[AM05] S4SnZr (space group P-4m2) (remark: doubtful): average DOS within approximately ±0.2 eV of the Fermi level = 0.113 states/eV per atom
[DFT (PBE)] CoNiSi4 (space group P4/mmm), +1.5% uniaxial strain along [100]: cell length c = 5.318 Å, ρ = 4.864 g/cm3, average nearest-neighbor distance ⟨dNN⟩ = 2.326 Å, minimum distance from Si to its nearest neighbors = 2.318 Å, maximum distance from Si to its first-shell neighbors = 2.717 Å, average strain perpendicular to the loading direction = -0.396 %
[DFT (PBE)] ordered Sc0.8Al0.2N (space group C2/m) (remark: doubtful: it includes the strain energy of another functional's geometry): formation enthalpy = -1.70 eV atom⁻¹
[DFT (PBE)] B1 BiLa, on the lattice of LaSb: average DOS within approximately ±0.2 eV of the Fermi level = 0.150 states/eV per atom, avg. Fermi velocity vF = 5.350 10⁵ m/s, VRH shear modulus G = 29.88 GPa, Young's modulus (Voigt–Reuss–Hill average) = 76.85 GPa, single-crystal elastic constant C11 = 148.5 GPa, single-crystal elastic constant C12 = 15.56 GPa
[WC] Sb3Th5 (space group P63/mcm): average DOS within approximately ±0.4 eV of the Fermi level = 1.141 states/eV per atom
[DFT (PBE)] Fe2HfO6Sr (space group R3), +3% biaxial strain in the (0001) plane, other dimensions held: calculated minimum direct energy gap = 0.939 eV
[PW91] bcc Ni: average DOS within approximately ±0.2 eV of the Fermi level = 1.645 states/eV per atom, avg. Fermi velocity vF = 2.716 10⁵ m/s, spin polarization near the Fermi level = -62.40 %, maximum site-projected spin moment = 0.570 μ_B [experiment: Ni (Fm-3m): ordered moment = 0.6 μB (for Ni, reduced to saturation at 0 K)]
[RPBE] Be3ZnO4 (space group Amm2), +2.4% shear strain between [001] and [010]: me* = 0.46 m_e
[rVV10] GeS2Sb2Te2, two-dimensional structure, -1.6% biaxial strain in its plane (remark: doubtful): IP = 6.29 eV
[r2SCAN meta-GGA] FeNiTa6 (space group Pm-3): calculated E_gap = 0.00 eV
[rev-vdW-DF2] NbReS2Se2 (space group P-6m2): average DOS within approximately ±0.2 eV of the Fermi level = 0.731 states/eV per atom, spin polarization near the Fermi level = 15.97 %, maximum site-projected spin moment = 0.300 μ_B
[PET-OMat-S (machine-learned potential)] Ta2VCN2 (space group Amm2): K0 = 279 GPa
[GLLB-SC] wurtzite AlN: calculated E_gap = 6.54 eV [experiment: band gap = 6.2 eV (2H, direct)]
[DFT (PBE)] Ba2BiO6Ta (space group P4/mmm), on the lattice of Sr2BiTaO6: average nearest-neighbor distance ⟨dNN⟩ = 2.250 Å, average distance from the Ba site to its 12 nearest neighbors = 3.028 Å
[GLLB-SC] AgO3Ta (space group Pm-3m): me* = 0.37 m_e
[DFT (PBEsol)] La2O2Se (space group P-3m1), +0.5% biaxial strain in the (10-10) plane: atomic volume = 20.2 Å³ per atom [experiment: unstrained La2O2Se (P-3m1): volume = 20.44 Å³/atom (diffraction)]
[HSE06@PBE] ZnWO4 (space group P2/c), -0.75% uniaxial strain along [100]: calculated E_gap = 4.75 eV
[DFT (PBEsol)] Pb3CGe2 (space group Cm): calculated E_gap = 0.00 eV
[PET-OMat-S (machine-learned potential)] MoS2, two-dimensional structure, +3% uniaxial strain along a shortest lattice vector, other dimensions held: lowest optical phonon frequency at Γ (imaginary shown as negative) = 269.7 cm-1
[HSE06@PBE] K4Li2AsP (space group Amm2), -3% biaxial strain in the (001) plane: calculated minimum direct energy gap = 1.758 eV
[DFT (PBE)] Cl2LaP2Ta (space group R-3m), at 6 GPa: atomic volume = 21.1 Å³ per atom
[GFN1-xTB (tight binding)] NiSi2 (space group I4/mmm) (remark: doubtful: it relaxed to a cell whose proportions differ from the given one's by over 8%): atomic volume = 15.3 Å³ per atom [experiment: NiSi2 (Fm-3m): volume = 13.17 Å³/atom (diffraction)]
[MACE-MPA-0 (machine-learned potential)] Ag2PdSn (space group Pm): K0 = 82 GPa
[DFT (PBE)] LuCu6Al6 (space group Immm), -1.6% biaxial strain in the (001) plane: average DOS within approximately ±0.4 eV of the Fermi level = 0.283 states/eV per atom, E_strain = 5.959 meV/atom, average in-plane normal stress (+ tensile, − compressive) = -4.037 GPa
[DFT (PBEsol)] C2GePb (space group P-4m2), -2% uniaxial strain along [110]: average strain perpendicular to the loading direction = 0.622 %
[DFT (PBE)] AlAs4BGa2 (space group Pm), +1.5% uniaxial strain along [100], other dimensions held: calculated minimum direct energy gap = 0.524 eV
[PET-OMat-S (machine-learned potential)] Fe6MnPt (space group P4/mmm), -0.5% uniaxial strain along [110]: atomic volume = 12.2 Å³ per atom
[r2SCAN meta-GGA] ordered Sn0.25Si0.75O2 (space group C2): me* = 0.77 m_e
[r2SCAN meta-GGA] BaO6SrZr2 (space group Cmcm), -0.8% biaxial strain in the (001) plane (remark: doubtful): reciprocal of the direction-averaged inverse hole effective mass = 2.108 m_e
[rSCAN] B2 InPd, at 2.5 GPa: average DOS within approximately ±0.2 eV of the Fermi level = 0.310 states/eV per atom, avg. Fermi velocity vF = 11.61 10⁵ m/s
[DFT (PBEsol)] Bi2LiNaO6 (space group R3), on the lattice of NaLiNb2O6: average nearest-neighbor distance ⟨dNN⟩ = 2.029 Å, average distance from the Bi site to its 6 nearest neighbors = 2.093 Å
[MACE-MPA-0 (machine-learned potential)] C2HfSi (space group P3m1) (remark: without LO-TO splitting): highest optical phonon frequency at Γ = 771 cm-1